Within DFT-r2SCAN, Li3CuF6 (R-3) (remark: the magnetic order is undecided) is found to have a magnetic moment of 0.00 μB per atom.
Within DFT-r2SCAN, Ni1 Pd1 Sn2 (Pmc21) is found to have a magnetic moment of 0.00 μB per atom.
Ca2 Mo1 O6 Ta1 (P21/m) was studied in DFT-r2SCAN, where its magnetic moment equals 0.00 μB per atom.
Within DFT-r2SCAN, C2 Ga1 Nb5 (Immm) is found to have a magnetic moment of 0.00 μB per atom.
TbCd3 (P63/mmc) was studied in DFT-r2SCAN (remark: 4f moments left out), where its magnetic moment equals 0.00 μB per atom.
magnesium selenate (Cmcm) was studied in r2SCAN+rVV10, where its magnetic moment equals 0.00 μB per atom.
Within DFT-r2SCAN, Ge4 Ta3 Tm2 (P21/c) (remark: 4f moments left out) is found to have a magnetic moment of 0.00 μB per atom.
C3 Cr1 Sc2 (Pbam) was studied in DFT-r2SCAN, where its magnetic moment equals 0.18 μB per atom.
Within DFT-r2SCAN, As1 S4 Y5 (I4/m) is found to have a magnetic moment of 0.00 μB per atom.
Within r2SCAN+rVV10, CdAlSbS (R3m) is found to have a magnetic moment of 0.00 μB per atom.
Within r2SCAN+rVV10, Pd6 Se1 (Pnma) is found to have a magnetic moment of 0.00 μB per atom.
Within DFT-r2SCAN, SrMg2N2 (P-3m1) is found to have a magnetic moment of 0.00 μB per atom.
Within DFT-r2SCAN, Hf1 N4 Zr5 (C2/m) is found to have a magnetic moment of 0.00 μB per atom.
Within DFT-r2SCAN, Hf3 N2 Zr1 (Pm) is found to have a magnetic moment of 0.00 μB per atom.
RbCu4Se3 (P4/mmm) was studied in r2SCAN+rVV10, where its magnetic moment equals 0.00 μB per atom.
Within DFT-HSE06, kravtsovite (PdAg2S) is found to have a magnetic moment of 0.00 μB per atom.
Within r2SCAN+rVV10, O3 Pt1 Zn1 (R3c) is found to have a magnetic moment of 0.00 μB per atom.
Within DFT-r2SCAN, cubic perovskite strontium cobaltite (Pm-3m) is found to have a magnetic moment of 0.60 μB per atom. In the lab, it shows a saturation moment per atom of 0.5 μB (cubic perovskite).
In1 S3 Si1 (R-3) was studied in HSE06+D3, where its magnetic moment equals 0.00 μB per atom.
Within DFT-r2SCAN, orthorhombic platinum silicide is found to have a magnetic moment of 0.00 μB per atom.
Ir3 Pr2 Si5 (Ibam) was studied in DFT-r2SCAN (remark: 4f moments left out), where its magnetic moment equals 0.00 μB per atom.
Pd2 Zr1 (I4/mmm) was studied in r2SCAN+rVV10, where its magnetic moment equals 0.00 μB per atom.
Cu1 Hg2 Te3 (Imm2) was studied in r2SCAN+rVV10, where its magnetic moment equals 0.00 μB per atom.
Within DFT-r2SCAN, N2 Sc1 Ti1 (P4/mmm) is found to have a magnetic moment of 0.00 μB per atom.